DFT results

According to rVV10, MnPdO4 (P-1) has a ΔH$_{f}$ of -1.13 eV/atom.

According to r2SCAN+rVV10, the chromium tungsten antimonide Cr$_{3}$WSb$_{8}$ (No. 89) ((110) in-plane biaxial strain of -2.4%) has a net magnetization of 0.77 μ_B/atom.

At the DFT-r2SCAN level, Cs$_{6}$Te$_{2}$SeS (No. 143) (lattice fixed to that of Fr$_{6}$Te$_{2}$SeS) shows a computed E$_{g}$^dir of 2.047 eV.

At the rVV10 level, Pt$_{4}$Te$_{3}$SSe$_{4}$ (No. 8) shows a ΔH$_{f}$ of -0.34 eV/atom.

At the DFT-PBEsol level, In4Ga3N7 (R3m) shows a frequency of the lowest Γ-point optical mode (negative values denote imaginary frequencies) of 42.14 1/cm, an average lattice thermal conductivity at 300 K of 49.75 W/mK, a lattice contribution to the thermal conductivity normal to the c axis at 300 K of 56.65 W/mK, a c-axis component of the lattice thermal conductivity tensor at 300 K of 35.97 W/mK and a lattice thermal conductivity (κ$_{xx}$ + κ$_{yy}$ + κ$_{zz}$)/3 at 300 K with one isotope per element of 51.48 W/mK.

At the DFT-PBEsol level, the tantalum copper germanide TaCuGe$_{2}$ (No. 123) shows a DOS near E$_{F}$ (about ±0.2 eV) of 0.510 states/eV per atom, a mean magnitude of the group velocity on the Fermi surface of 5.663 10⁵ m/s, a G$_{VRH}$ of 25.15 GPa, a Young's modulus (Voigt–Reuss–Hill average) of 71.51 GPa, an elastic tensor component C$_{11}$ of 158.6 GPa and an elastic tensor component C$_{12}$ of 157.0 GPa.

According to optB88-vdW, the silver palladium germanide Ag$_{4}$Pd$_{4}$Ge (No. 139) has a DOS near E$_{F}$ (about ±0.2 eV) of 0.397 states/eV per atom.

According to DFT (LDA), cesium lead chloride (No. 63) (remark: doubtful: it relaxed to a cell whose proportions differ from the given one's by over 8%) has a Γ-point frequency of the computational cell's topmost phonon branch of 236.7 1/cm.

According to PET-OMAD-S+D3(BJ) (machine-learned potential), the indium gallium aluminum antimonide In$_{3}$Ga$_{2}$Al$_{2}$Sb$_{7}$ (No. 160) has a volume per atom of 30.1 A^3/atom.

According to DFT-PBEsol, the thallium zinc rhodium iodide TlZnRhI$_{6}$ (No. 149) has an elastic tensor component C$_{13}$ of 12.92 GPa, an elastic tensor component C$_{33}$ of 17.93 GPa, an elastic tensor component C$_{44}$ of 8.97 GPa, an isotropic Poisson ratio (VRH) of 0.311, a polycrystalline longitudinal sound velocity of 2.256 km s⁻¹ and a polycrystalline transverse sound velocity of 1.183 km s⁻¹.

At the AM05 level, VRuIr6 (P4/mmm) shows a ΔH$_{f}$ of -0.23 eV/atom.

According to SevenNet-0 (machine-learned potential), Ga$_{2}$NP (No. 160) ((0001) in-plane biaxial strain of -3%) has a strain energy per atom of 11.64 meV per atom and a mean in-plane stress σ$_{∥}$ (positive = tensile) of -3.797 GPa.

At the DFT-r2SCAN level, the iron gallium carbide Fe$_{6}$Ga$_{2}$C (No. 123) shows a mass per unit volume of 7.781 g cm⁻³, a mean nearest-neighbour (NN) spacing of 2.205 Å, an a of 3.777 Å, a c of 7.279 Å and a Fe-site bond distance averaged over the first neighbor shell of 2.459 Å.

At the DFT-r2SCAN level, Y$_{2}$NBi (No. 129) shows an a of 4.547 Å, a c of 9.061 Å, a mass per unit volume of 7.105 g cm⁻³ and a mean nearest-neighbour (NN) spacing of 2.502 Å.

At the DFT-PBEsol level, intermetallic FeZn (No. 221) (remark: without LO-TO splitting) shows a highest optical phonon frequency at Γ of 272 1/cm.

According to DFT-r2SCAN, intermetallic SrPtZnAl$_{2}$ (No. 107) has a room-temperature resistivity of 19.5 micro-ohm cm.

At the DFT-HSE06 level, CdZnSi$_{2}$SbP$_{3}$ (No. 1) (external pressure of 6 GPa) shows a maximum first-shell bond length around silicon of 2.488 Å and a relative volume change of -6.577 %.

At the SevenNet-l3i5+D3(BJ) (machine-learned potential) level, B$_{2}$PSb (No. 160) (+1% uniaxial strain parallel to [11-20]) shows a frequency of the lowest Γ-point optical mode (negative values denote imaginary frequencies) of 77.80 1/cm.

According to PBEsol+SOC, intermetallic Fe$_{2}$NiPb (No. 216) has a net magnetization of 1.34 μ_B/atom.

Experiment gives LaNiBN (P4/nmm) a = 3.725 Å (tetragonal). At the DFT-r2SCAN level, LaNiBN (No. 129) shows an a of 3.739 Å, a mass per unit volume of 7.126 g cm⁻³ and a mean nearest-neighbour (NN) spacing of 1.893 Å.

At the MS-PBEl level, intermetallic BaSrGa$_{4}$ (No. 216) shows a DOS near E$_{F}$ (about ±0.2 eV) of 0.546 states/eV per atom.

According to DFT-r2SCAN, LiO (P42/mnm) has a low-frequency dielectric constant of 5.5.

At the DFT-HSE06 level, the strontium platinum zinc nitride Sr$_{2}$PtZnN (No. 123) shows an elastic tensor component C$_{33}$ of 229.4 GPa, an elastic tensor component C$_{44}$ of 28.89 GPa, an isotropic Poisson ratio (VRH) of 0.294, a polycrystalline longitudinal sound velocity of 3.924 km s⁻¹, a polycrystalline transverse sound velocity of 2.119 km s⁻¹ and a θ$_{D}$ from elastic constants of 248.6 K.

According to r2SCAN+SOC, intermetallic BaMgAg (No. 129) has a DOS near E$_{F}$ (about ±0.4 eV) of 0.723 states/eV per atom.

According to PET-OMAD-S (machine-learned potential), GaAl$_{3}$AsSb$_{3}$ (No. 38) has a volume per atom of 27.5 A^3/atom.

At the DFT-r2SCAN level, the magnesium zinc tin oxide Mg$_{3}$ZnSn$_{2}$O$_{8}$ (No. 164) shows a ΔH$_{f}$ of -2.06 eV/atom.

As measured, unstrained PtTe (R-3m) has a band gap of 0 eV (a metal, no gap). At the r2SCAN+D3(BJ) level, the platinum telluride PtTe (No. 166) ((0001) in-plane biaxial strain of -1.6%) shows a computed E$_{gap}$ of 0.00 eV.

At the GAM level, the potassium iridium selenide KIrSe$_{2}$ (No. 164) (remark: doubtful) shows an average high-frequency dielectric constant of 9.942 and a polarization-averaged long-wavelength refractive index of 3.153.

According to DFT-PBEsol, Ca3PdAs4 (Immm) (on the lattice of Sr3PdAs4) has a DOS near E$_{F}$ (about ±0.2 eV) of 0.334 states/eV per atom.

Measurements on AlP (F-43m) find an electronic permittivity of 7.54 and a refractive index of 3 (zincblende, at 500 nm). At the r2SCAN+D3(BJ)-ATM level, zincblende aluminum phosphide (No. 216) shows an average high-frequency dielectric constant of 7.316, a polarization-averaged long-wavelength refractive index of 2.705 and a linear birefringence (e-ray index minus o-ray index) of 0.000.

According to DFT-HSE06, PbGeS$_{2}$ (No. 166) has a computed E$_{gap}$ of 0.47 eV.

At the DFT-r2SCAN level, the tantalum gallium carbide Ta$_{2}$GaC (No. 160) shows a volume per atom of 14.1 A^3/atom.